Task: estimate the a dielectric-dependent hybrid + SOC result for the BaₓPb₁₋ₓSnO₃ (x = 0.5)–KTaO₃ heterointerface, pseudomorphic on BaTiO₃(001) (remark: this method failed a lab check: barrier for electrons).
Answer: electron barrier from Ba₀.₅Pb₀.₅SnO₃ into KTaO₃ 0.335 eV

Q: What does r²SCAN with hybrid band edges give for amorphous Al0.9Sc0.1O0.91N0.39 on 4H-SiC (remark: a learned potential made the glass)?
A: The hole tunneling barrier is 1.60 eV.

Task: estimate the r²SCAN+rVV10 with HSE06 band edges result for perovskite LaLuO₃(001)/cuprite Cu₂O(110).
Answer: hole barrier from LaLuO₃ into Cu₂O -1.89 eV and electron barrier from Cu₂O into LaLuO₃ 2.72 eV

Q: What does r²SCAN+rVV10 give for a film of bcc Li(100) on α-Th(100)?
A: The work of separation (WoS) is 1.51 J m-2, the closest atomic contact across the interface is 3.33 Å and the contact potential difference Φ(Li) − Φ(Th) is -0.582 eV.

Task: estimate the r²SCAN+rVV10 result for a film of rhombohedral MgPdF₆(0001) on rhombohedral Al₂O₃(0001), lattice match 2.
Answer: work of separation (WoS) 1.78 J m-2, closest atomic contact across the interface 1.95 Å and interface dipole 1.95 eV

Q: What does r²SCAN+rVV10 with HSE06 band edges give for monoclinic La₂Si₂O₇(011)/tetragonal AlInP₂(112) [zincblende (110)]?
A: The hole barrier from La₂Si₂O₇ into AlInP₂ is -2.75 eV and the electron barrier from AlInP₂ into La₂Si₂O₇ is 2.01 eV.

Q: What does r²SCAN+rVV10 with HSE06 band edges give for zinc-blende BeTe(110)/rhombohedral KNdS₂(0001), lattice match 2 (remark: 4f levels left out)?
A: The hole barrier from BeTe into KNdS₂ is -1.71 eV and the electron barrier from KNdS₂ into BeTe is -2.40 eV.

Task: estimate the r²SCAN+rVV10 with HSE06 band edges result for antiperovskite Sr₃BiN(100)/cubic SrO(100).
Answer: hole barrier from Sr₃BiN into SrO 3.25 eV and electron barrier from SrO into Sr₃BiN -0.800 eV

In experiments on AlAsO4 (P3121), the bulk modulus is 36 GPa (low-quartz type, single crystal, single-crystal X-ray diffraction in diamond-anvil cell).
Task: estimate the r2SCAN meta-GGA result for quartz-type AlAsO₄.
Answer: K_0 35 GPa

Task: estimate the r²SCAN+rVV10 result for a film of orthorhombic PtO₂(110) on cubic CdTe(110).
Answer: work of separation (WoS) 1.57 J m-2, closest atomic contact across the interface 2.18 Å and interface dipole 2.22 eV

Q: What does r²SCAN+rVV10 with HSE06 band edges give for P4mm PbTiO3(100) on P-4m2 AlInAs2(112) [zincblende (110)], fit 2?
A: The hole barrier from PbTiO₃ into AlInAs₂ is -1.90 eV and the electron barrier from AlInAs₂ into PbTiO₃ is -0.438 eV.

Task: estimate the r²SCAN+rVV10 with HSE06 band edges result for monolayer InSe on Sc(0001) (remark: the sheet didn't stay whole; this method failed a lab check: a barrier's change between two contacts, against spectra).
Answer: n-SBH 0.941 eV and p-SBH 1.47 eV

Q: What does r²SCAN+rVV10 give for TaN(101̄1) (ε-TaN structure) covered by CuAu(101)?
A: The interfacial cleavage energy is 2.71 J m-2, the adhesion work (no more than twice the surface energy of the metal) is 2.71 J m-2 and the interface spacing is 1.65 Å.

Task: estimate the r²SCAN+rVV10 result for Fm-3m ZrN(100) on Fm-3m NaF(100).
Answer: closest atomic contact across the interface 2.37 Å and interface dipole 2.10 eV

Task: estimate the r²SCAN+rVV10 with HSE06 band edges result for HfSeS on SnS (remark: this method failed a lab check: barrier for holes).
Answer: hole barrier from SnS into HfSeS 0.830 eV

Task: estimate the HSE06 with r²SCAN's spin-orbit shift result for 1L-CdBr₂/1L-HfS₂.
Answer: computed bandgap of HfS₂ 2.01 eV and computed bandgap of CdBr₂ 4.38 eV

Task: estimate the r²SCAN+rVV10 with HSE06 band edges result for phosphorene on In2Se3-tet (remark: this method failed a lab check: barrier for holes).
Answer: hole barrier from In₂Se₃-tet into phosphorene -0.114 eV

Q: What does r²SCAN+rVV10 give for a film of hexagonal Ru₇B₃(112̄0) on orthorhombic ScAlN₂(010) [wurtzite (10-10)]?
A: The closest atomic contact across the interface is 1.45 Å and the interface dipole is 2.18 eV.

Q: What does r²SCAN+rVV10 give for a film of tetragonal CoPt(101) on rhombohedral KNdTe₂(0001) (remark: this method failed a lab check: work of separation)?
A: The work of separation (WoS) is 0.423 J m-2.

In experiments on Pt on CdTe, the Schottky barrier for electrons is 0.89 eV (300 K, n-type, highest reported value) and the Schottky barrier for holes is 0.75 eV (p-type).
Task: estimate the r²SCAN with HSE06 band edges result for the Pt/CdTe(110) metal-semiconductor junction (remark: this method failed a lab check: a barrier's change between two contacts on one III–V crystal; this method failed a lab check: a barrier's change between two nitrides or other such compounds on Si or Ge).
Answer: n-SBH 0.121 eV and p-SBH 1.12 eV

Q: What does r²SCAN+rVV10 with HSE06 band edges give for P-3m1 CaZn2As2(10-11) on P63mc ZnO(10-10)?
A: The hole barrier from CaZn₂As₂ into ZnO is 2.55 eV and the electron barrier from ZnO into CaZn₂As₂ is 1.24 eV.

Task: estimate the r²SCAN+rVV10 result for P2/c InTaO4(110) on I-42d CuGaS2(110).
Answer: work of separation (WoS) 1.11 J m-2, closest atomic contact across the interface 1.89 Å and interface dipole -0.483 eV

Task: estimate the r²SCAN+rVV10 with HSE06 band edges result for CdPSe3 on BiOBr.
Answer: electron barrier from BiOBr into CdPSe₃ 0.988 eV

Task: estimate the r²SCAN+rVV10 with HSE06 band edges result for I4/mmm TiAl3(101) on P42/mnm SnO2(100), fit 2 (remark: this method failed a lab check: a barrier's change between two metals on one substrate).
Answer: n-SBH -0.387 eV and p-SBH 3.24 eV